First-principles data

TaMo in Pm-3m was studied in DFT-PBE (remark: doubtful), where its ⟨vF⟩ equals 7.454 10⁵ m/s.

zinc-blende CdTe in F-43m was studied in HSEsol, where its computed smallest direct gap equals 1.434 eV. In experiments on it, the band gap is 1.45 eV (bulk).

LiZn in Pmma was studied in PET-OMAD-S (machine-learned potential) (remark: doubtful: the cell and its end members may not have kept one structure), where its ΔE_mix vs. P63/mmc Li and P63/mmc Zn equals -155.9 meV/atom.

B2 ScRu in Pm-3m (-1% biaxial strain in the (001) plane) was studied in DFT-r2SCAN (remark: without LO-TO splitting), where its highest Γ-point phonon frequency equals 219 1/cm.

Within DFT (LDA), rock-salt CaS in Fm-3m (-1.5% biaxial strain in the (001) plane) is found to have an atomic volume of 21 Å3/atom. Experimentally, unstrained CaS (Fm-3m) has a volume of 23.03 Å³/atom (diffraction).

Within DFT-PBEsol, magnesium germanium nitride in R3m is found to have a VRH shear modulus G of 69.97 GPa, a Young's modulus E in the Hill approximation of 179.7 GPa, an elastic stiffness c11 of 260.9 GPa, an elastic stiffness c12 of 93.27 GPa and an elastic stiffness c13 of 59.33 GPa.

NbMoGe4 in P4/mmm was studied in PET-OMat-S (machine-learned potential), where its wavenumber of the lowest-lying optical phonon at the Brillouin zone centre (negative if imaginary) equals 119.9 1/cm.

Within DFT-PBE, L12 lanthanum tristannide in Pm-3m is found to have a heat of formation of -0.6 eV per atom. Experiment gives it a formation enthalpy of -242.8 kJ/mol (powder, direct calorimetry).